First-principles data

| Compound | Symmetry | System | Theory | Remark | Result | measured |
|---|---|---|---|---|---|---|
| BaSrTe₂ | #123 | - | PBE | - | volume per atom 41.2 Å^3/atom | - |
| cubic ZrN(110) surface | - | film thickness 11.2 Å | LDA | doubtful: it includes the strain energy of another functional's geometry | surface energy γ 3.11 J/m2 | - |
| In6PSb5 | P-3m1 | (10-10) surface, 7.3 Å film | r2SCAN | - | vacuum work function 4.25 eV | - |
| Hf4TiN5 | R-3m | - | PBE | - | a 3.179 angstrom; unit-cell edge length c 38.67 angstrom | - |
| TiVS₂(010) surface | #26 | film thickness 17.4 Å | PBEsol | - | vacuum work function 2.98 eV | - |
| Zr₂NbC₂N | #164 | - | PET-OMAD-S (machine-learned potential) | - | C44 182.9 GPa; Poisson's ratio (Hill) 0.238; longitudinal sound velocity vl (polycrystalline) 7.795 km/s; polycrystalline transverse sound velocity 4.573 km/s; elastic Debye temperature θD 662.7 K | - |
| MgZn₄O₅ | #119 | Al replacing Zn (site 2 of 2), Al doping level: 12.5% | r2SCAN | - | a 3.228 angstrom; unit-cell edge length c 22.72 angstrom; ⟨dNN⟩ (dopant site, 4-fold coordination) 1.792 angstrom; per-atom volume change ΔV/V0 -0.102 % | - |
| CsKTe3 | Cmc21 | (110) surface, 20.8 Å film | HSE06@PBE | - | calculated minimum vertical band gap 1.076 eV | - |
| matlockite-type PbFBr | - | - | HSE06@PBE | - | calculated Eg 3.45 eV | - |
| Na₂AgSn(101̄0) surface | #194 | film thickness 8.4 Å | PBE | - | electronic DOS in a window of about ±0.2 eV centered on the Fermi energy 0.719 states/eV per atom | - |
| C | - | substitutional Si impurity in a sheet, 1 of 32 replaced | PBEsol | doubtful | E_vac − E_VBM 4.51 eV | - |
| HfZrSi₂O₈ | #119 | neutral vacant Si site (site 2 of 2), 36-atom supercell | PBEsol | - | net spin magnetization integrated over the cell 4 μB; maximum local spin moment 0.507 μB | - |
| LiFeP(100) surface | #129 | film thickness 7.4 Å | PBEsol | doubtful | vacuum work function 4.31 eV | - |
| Rb₃Cr₂Cl₉ | #194 | Br replacing Cl (4-fold site), 1 of 18 replaced | PBE0 | - | calculated maximum bandgap in the neighbourhood of the Fermi energy 4.309 eV; calculated energy gap between occupied and unoccupied states 4.309 eV; net spin magnetization integrated over the cell 12 μB; maximum local spin moment 2.738 μB | - |
| CdZnTeSe | #25 | - | HSE06 | - | calculated Eg 1.36 eV | - |
| CsCl-type CsBr | #221 | neutral vacant Cs site, 32-atom supercell | PBEsol | doubtful | net spin magnetization integrated over the cell 0.258 μB; maximum local spin moment 0.011 μB | - |
| H₂Cd₂O₂BrCl | #156 | - | PBEsol | - | ΔHf -1.11 eV/atom | - |
| In₆Al(001) surface | #12 | film thickness 9.4 Å | PBE | - | vacuum work function 3.91 eV | - |
| TiHfCN | #160 | - | PBE | - | a 3.156 angstrom; unit-cell edge length c 15.41 angstrom; density 9.456 g/cc; mean distance to the closest neighbouring atom 2.209 angstrom; minimum nearest-neighbour distance 2.179 angstrom | - |
| NbSe2 | P63/mmc | neutral H interstitial, 24-atom cell, Nb-rich | PBE+D3(BJ) | - | defect formation energy -0.69 eV | - |
| MnFeO₂(001) surface | #141 | film thickness 4.5 Å | PBEsol | doubtful: it includes the strain energy of another functional's geometry | surface energy γ 0.69 J/m2 | - |
| Ba₂ZrSnO₆ | #123 | neutral vacant O site (next to 2 Sn), 30-atom supercell | PBE0@PBE | - | calculated maximum bandgap in the neighbourhood of the Fermi energy 2.109 eV; calculated energy gap between occupied and unoccupied states 2.109 eV | undoped BaZr0.5Sn0.5O3 (alloy, Pm-3m): band gap = 4.2 eV (UV-vis diffuse reflectance at room temperature) |
| Hf3Si3N8 | Imm2 | - | LDA | doubtful: it includes the strain energy of another functional's geometry | ΔHf -1.65 eV/atom | - |
| Y₂Sc₃N₅(010) surface | #71 | film thickness 7.0 Å | r2SCAN | - | calculated minimum vertical band gap 0.566 eV | - |